DFT results

[MACE-MPA-0 (machine-learned potential)] intermetallic V2CrIr9 (space group P4/mmm, No. 123): V/N = 14.1 A^3/atom
[r2SCAN] La2Y3LuO9 (space group P3m1), -1.2% uniaxial strain along [0001]: V/N = 14.3 A^3/atom
[rVV10] CH3Br (space group Cmc2_1, No. 36): V/N = 12.8 A^3/atom
[rVV10] C12H6N2O2S2 (space group P2_1/c, No. 14), pressurized to 2 GPa (remark: doubtful: the cell isn't fully relaxed): V/N = 10.3 A^3/atom [observed: C12H6N2O2S2 (P21/c) at ambient pressure: volume = 11.47 Å³/atom (171 K, diffraction)]
[HSE06] intermetallic CrPt2Zn (space group P4/mmm, No. 123): V/N = 14.5 A^3/atom
[PET-OMat-S (machine-learned potential)] lead chromium sulfide PbCrS2 (space group P4/nmm, No. 129): V/N = 22.8 A^3/atom
[PET-MAD-S 1.6 (machine-learned potential)] intermetallic Au3Cu7 (space group C2/m, No. 12): V/N = 13.5 A^3/atom
[MACE-MPA-0 (machine-learned potential)] Ga2TeS (space group P4/mmm, No. 123): V/N = 22.9 A^3/atom